Calculations on ordered Hf0.5Zr0.5Ir2Ga (No. 65) with SevenNet-l3i5 (machine-learned potential) yield a transverse speed of sound in a polycrystal of 1.927 km/s and an elastic Debye temperature of 257.2 K.

Calculations on BSiGeP (No. 9) with WC yield an energy of mixing from BSi2P and BGe2P in the I-42d structure of 0.265 meV/atom.

With optB88-vdW, we obtain for Ti3MoNi2 (P4/mmm) a volume of 14.3 Å³/atom.

Calculations on ordered YSb0.2As0.8 (No. 71) with SevenNet-0 (machine-learned potential) yield a shear modulus (Hill average) of 31.03 GPa, a Young's modulus (Hill average) of 81.05 GPa, a Poisson's ratio (Hill average) of 0.306, a longitudinal speed of sound in a polycrystal of 4.475 km/s, a transverse speed of sound in a polycrystal of 2.367 km/s and an elastic Debye temperature of 266.0 K.

With DFT-PBEsol, we obtain for WTi4 (C2/m) a formation energy of 0.01 eV/atom.

Calculations on InTa3B (No. 221) with DFT-r2SCAN yield a density of 13.21 g/cm³, a mean distance to the nearest neighbour of 2.371 Å, a lattice constant a of 4.379 Å and a mean distance from the Ta site to its 2 nearest neighbours of 2.190 Å.

Calculations on ZnSn2PbS4 (No. 8) with DFT-r2SCAN yield a mean distance from S to its nearest neighbour of 2.408 Å.

With DFT-HSE06, we obtain for Bi2AsN (No. 123) a volume of 21.8 Å³/atom.

Calculations on Li4TiSnO6 (C2/m) with DFT-HSE06 (remark: doubtful: it includes the strain energy of another functional's geometry) yield an energy of mixing from Li2SnO3 and Li2TiO3 in the Cmmm structure of 22.68 meV/atom.

Calculations on PdCr2 (No. 129) (pressurized to 2 GPa) with DFT-r2SCAN yield a density of states within about 0.2 eV of the Fermi level of 0.899 states/eV per atom.

With SCAN+rVV10, we obtain for MgLiKTe2 (No. 119) an electron effective mass of 0.23 m_e.

Calculations on AlAuSeS (No. 2) with DFT-PBEsol (remark: doubtful) yield a mean electronic relative permittivity of 9.888 and a long-wavelength refractive index (mean over directions) of 3.144.

Calculations on ordered Zn0.25Cd0.75Te (No. 121) with DFT-PBEsol yield a lowest optical phonon at the zone centre (negative if imaginary) of 37.14 cm⁻¹, a mean lattice thermal conductivity at 300 K of 5.002 W/(m K), a lattice thermal conductivity along the c axis at 300 K of 4.853 W/(m K) and a mean lattice thermal conductivity at 300 K with a single isotope of each element of 5.073 W/(m K).

Calculations on VMgO3 (No. 63) (-0.8% biaxial strain parallel to (100)) with DFT-PBEsol yield a largest spin moment on one atom of 0.750 μB, an energy relative to the unstrained cell of 1.470 meV/atom and a mean in-plane stress, positive in tension of -2.150 GPa.

Calculations on L10 iron platinum (No. 123) with MACE-MPA-0 (machine-learned potential) yield a formation energy of -0.23 eV/atom. Experimentally, it has a formation enthalpy of -45.9 kJ/mol (give or take 0.02).

With DFT (LDA), we obtain for Sn2Ni2ScLa (No. 164) a formation energy of -0.72 eV/atom.

Calculations on TeSe3O8 (No. 40) (-2% uniaxial deformation along [010]) with rVV10 yield an energy relative to the unstrained cell of 0.534 meV/atom and a uniaxial stress, positive in tension of -0.564 GPa.

With DFT-HSE06, we obtain for Zr2VS3Se3 (No. 156) (remark: doubtful) a theoretical band gap of 0.54 eV.

With PET-OMAD-S (machine-learned potential), we obtain for Cs2ZrCl6 (caesium zirconium chloride) (No. 164) a shear modulus (Hill average) of 6.87 GPa, a Young's modulus (Hill average) of 17.55 GPa, an elastic constant C11 of 28.86 GPa, an elastic constant C12 of 9.90 GPa, an elastic constant C13 of 5.74 GPa and an elastic constant C33 of 20.56 GPa.

Calculations on Bi6S2Se2Te5 (C2/m) with rVV10 yield a volume of 33.2 Å³/atom.

With DFT-PBEsol, we obtain for AuScMg2 (No. 99) a density of states within about 0.2 eV of the Fermi level of 0.473 states/eV per atom, a shear modulus (Hill average) of 29.34 GPa, a Young's modulus (Hill average) of 75.58 GPa, an elastic constant C11 of 89.02 GPa, an elastic constant C12 of 56.24 GPa and an elastic constant C13 of 49.94 GPa.

Calculations on Sn2Rh4VNb (No. 65) with rSCAN (remark: not the ground state; doubtful: it includes the strain energy of another functional's geometry) yield a formation energy of -0.51 eV/atom.

Calculations on ordered MgS0.25Se0.25Te0.5 (No. 156) with DFT-r2SCAN (remark: without LO-TO splitting) yield a highest zone-center phonon of 366 cm-1.

With DFT-r2SCAN, we obtain for ordered Mg0.5Zn0.5O (No. 115) (+2% uniaxial deformation along [001]) an energy relative to the unstrained cell of 0.727 meV/atom and a uniaxial stress, positive in tension of 1.179 GPa.

Calculations on Au3RbTe2 (No. 164) with DFT-HSE06 yield a volume of 36.3 Å³/atom.

Calculations on ordered Si0.25Ge0.75SSe (No. 1) with DFT-r2SCAN yield a formation energy of -0.43 eV/atom.

Calculations on HfTi2V6Mn3 (Immm) (-3.6% biaxial strain in the (001) plane) with DFT-HSE06 yield a density of states within about 0.4 eV of the Fermi level of 0.639 states/eV per atom, an energy relative to the unstrained cell of 45.15 meV/atom and a mean in-plane stress, positive in tension of -15.45 GPa.

With GFN1-xTB (tight binding), we obtain for B2NP (P-4m2) (+3% biaxial strain in the (110) plane, other dimensions held) a lowest optical phonon at the zone centre (negative if imaginary) of 229.6 cm⁻¹.

With DFT-r2SCAN, we obtain for Ga2Se2Te (No. 109) (-1% uniaxial deformation along [001]) a lowest optical phonon at the zone centre (negative if imaginary) of 45.35 cm⁻¹, a mean electronic relative permittivity of 6.291, a long-wavelength refractive index (mean over directions) of 2.508 and a birefringence (extraordinary less ordinary index) of -0.100.

Calculations on α-dimagnesium tricarbide (-3.6% biaxial strain parallel to (001)) with DFT-PBEsol yield a volume of 12.0 Å³/atom.

Calculations on AgLiLa4Mg6 (No. 42) with HSEsol yield a theoretical band gap of 0.00 eV.

Calculations on Bi2STeI2 (No. 156) with DFT (LDA) yield a lowest optical phonon at the zone centre (negative if imaginary) of 19.82 cm⁻¹.